First-principles data

Formula; Space group; System; measured; Method; Result
Cu5NiO8; R-3m; -; -; GGA-PBE; "density 5.834 g/cm³; mean distance to the nearest neighbour 1.939 Å; lattice constant a 5.858 Å; lattice constant c 14.49 Å; mean distance from Ni to its 4 nearest neighbours 1.921 Å; mean distance from Cu to its 4 nearest neighbours 1.985 Å"
cubic ZnS; -; -; a = 5.42 Å (zinc blende, 300 K), density = 4 g/cm³ (sphalerite, specific gravity); r²SCAN; "lattice constant a 5.389 Å; density 4.135 g/cm³; mean distance to the nearest neighbour 2.334 Å; shortest distance between two atoms 2.334 Å"
Cd2PI; P3m1; -; -; r²SCAN; formation energy -0.37 eV/atom
monoclinic Sn3S2Se4; No. 8; -; -; MACE-MPA-0+D3(BJ) (machine-learned potential); "shear modulus (Hill average) 18.54 GPa; Young's modulus (Hill average) 46.07 GPa; Poisson's ratio (Hill average) 0.243"
orthorhombic Ta2O5; No. 65; (010) surface plane, 6.6 Å thin film; -; GGA-PBE; surface energy 0.62 J/m2
tetragonal PdPtFe2; No. 123; -; -; GGA-PBE; "density of states within about 0.2 eV of the Fermi level 0.663 states/eV per atom; mean Fermi velocity 4.579 10⁵ m/s; spin polarisation near the Fermi level -50.55 %; shear modulus (Hill average) 85.48 GPa; Young's modulus (Hill average) 222.1 GPa; elastic constant C11 344.1 GPa"
tetragonal Zn2SiO4; No. 122; -; Zn2SiO4 (R-3): volume = 12.46 Å³/atom (diffraction); rigid-ion Morse (force field); volume 11.3 Å³/atom
monoclinic SnGa3; No. 8; Cd_Ga (site 1 of 3), 1 in every 24 substituted; -; GGA-PBEsol; "lattice constant a 7.652 Å; lattice constant b 5.081 Å; lattice constant c 4.507 Å; mean distance from the doped site to its 7 nearest neighbours 2.876 Å; change in volume per atom 0.826 %"